DFT results

Within DFT (PBE), BaPbZr2O6 (space group Pmm2) is found to have a ΔH_f of -2.89 eV per atom.
Experimentally, AgInTe2 (I-42d) has a formation enthalpy of -115.1 kJ/mol (powder, 298 K, solid-state EMF at 420-489 K). Within r2SCAN+D4, AgInTe2 (space group P4/mmm) is found to have a ΔH_f of -0.24 eV per atom.
Within DFT (PBEsol), Hf3PbSe8 (space group Cmmm) is found to have a ΔH_f of -0.87 eV per atom.
NiTiSi2 (space group P4/mmm) was studied in DFT (PBE) (remark: doubtful: it includes the strain energy of another functional's geometry), where its ΔH_f equals -0.47 eV per atom.
Sn2RbKO3 (space group R-3m) was studied in DFT (PBE), where its ΔH_f equals -1.44 eV per atom.
Ga2Cd4AgIr (space group R3m) was studied in optB88-vdW, where its ΔH_f equals 0.00 eV per atom.
Within r2SCAN meta-GGA, CrNb2B2 (space group P4/mbm) is found to have a ΔH_f of -0.66 eV per atom.
Ge2Sb4Se3Te5 (space group R3m) was studied in r2SCAN+rVV10 (remark: doubtful: it includes the strain energy of another functional's geometry), where its ΔH_f equals -0.14 eV per atom.
CuPt-ordered GaP0.5As0.5 was studied in PET-MAD-S 1.6 (machine-learned potential), where its ΔH_f equals -0.47 eV per atom.
SrGe2Si2 (space group P-3m1) was studied in PW91, where its ΔH_f equals -0.18 eV per atom.
In the lab, CuAl (C2/m) shows a formation enthalpy of -9.5 kcal/mol (298 K). CuAl (space group Pm-3m) was studied in MACE-MPA-0 (machine-learned potential), where its ΔH_f equals -0.15 eV per atom.
RuTiV2O8 (space group Imm2) was studied in PW91 (remark: doubtful: it includes the strain energy of another functional's geometry), where its ΔH_f equals -2.26 eV per atom.
Within r2SCAN meta-GGA, Re3C (space group Cmcm) is found to have a ΔH_f of 0.15 eV per atom.
Within PET-MAD-S 1.6 (machine-learned potential), Li2Ba2PAs (space group Pmm2) is found to have a ΔH_f of -1.11 eV per atom.
Within PET-OMat-S (machine-learned potential), ZnFeCo4S8 (space group F-43m) is found to have a ΔH_f of -0.45 eV per atom.
ordered AlSe0.25S0.75 (space group P3m1) was studied in rSCAN (remark: doubtful: it includes the strain energy of another functional's geometry), where its ΔH_f equals -0.99 eV per atom.
PdBaO2 (space group P4/mmm) was studied in revTPSS (remark: doubtful: it includes the strain energy of another functional's geometry), where its ΔH_f equals -1.53 eV per atom.
SnAgAu (space group R3m) was studied in DFT (PBEsol), where its ΔH_f equals 0.05 eV per atom.
Within r2SCAN+rVV10, YSc2In2N5 (space group Cmcm) (remark: doubtful: it includes the strain energy of another functional's geometry) is found to have a ΔH_f of -1.28 eV per atom.
NbCrPbSrO6 (space group F-43m) was studied in DFT (PBE), where its ΔH_f equals -2.34 eV per atom.
CrAg6O5 (space group Cmcm) was studied in PBE+U, where its ΔH_f equals -0.59 eV per atom.
Within DFT (PBE), ordered HgSe0.25Te0.75 (space group R3m) is found to have a ΔH_f of -0.15 eV per atom.
Nb2BAs (space group P63/mmc) was studied in DFT (PBE) (remark: doubtful: it includes the strain energy of another functional's geometry), where its ΔH_f equals -0.70 eV per atom.
Within DFT (PBEsol), Nb3Al3N8 (space group P-6) (remark: doubtful: it includes the strain energy of another functional's geometry) is found to have a ΔH_f of -0.94 eV per atom.
ZnTi (space group P-6m2) was studied in AM05, where its ΔH_f equals -0.02 eV per atom.
Within r2SCAN meta-GGA, Co6MgSi6 (space group P6/mmm) is found to have a ΔH_f of -0.36 eV per atom.
Within SevenNet-l3i5 (machine-learned potential), Y3CF5 (space group P-62m) is found to have a ΔH_f of -2.89 eV per atom.
AuGa3 (space group Amm2) was studied in r2SCAN+SOC (remark: doubtful: it includes the strain energy of another functional's geometry), where its ΔH_f equals 0.00 eV per atom.
Within PET-OMat-S (machine-learned potential), Al4Cu3NiTi4 (space group Pm) is found to have a ΔH_f of -0.35 eV per atom.
Co2ZnTe4 (space group Fd-3m) was studied in SCAN (remark: doubtful: it includes the strain energy of another functional's geometry), where its ΔH_f equals -0.22 eV per atom.
Within DFT (PBEsol), PtCoB (space group Fmmm) is found to have a ΔH_f of -0.03 eV per atom.
InGa3Sb2As2 (space group Amm2) was studied in r2SCAN meta-GGA (remark: doubtful: it includes the strain energy of another functional's geometry), where its ΔH_f equals -0.28 eV per atom.